| crystal | symmetry | functional | result | measured |
|---|---|---|---|---|
| NiO6Y2Zn | No. 148 | r2SCAN+U | shear modulus 56.9 GPa; Young's modulus 153 GPa; Poisson ratio 0.35; density 6.18 g/cm³; hydrostatic bulk modulus 169 GPa; universal anisotropy index 1.6 | - |
| Ni3P2Sc | No. 12 | r2SCAN | mean Bader charge (Sc) 1.65 e; mean Bader charge (Ni) -0.02 e; mean Bader charge (P) -0.79 e | - |
| C4H8ClN3O | No. 14 | r2SCAN+rVV10 | volume 9 Å³ per atom | volume 9.70 Å³/atom (120 K, diffraction) |
| AgF8MnNa2 | No. 65 | r2SCAN+U | energy above hull 28 meV/atom; density 3.71 g/cm³ | - |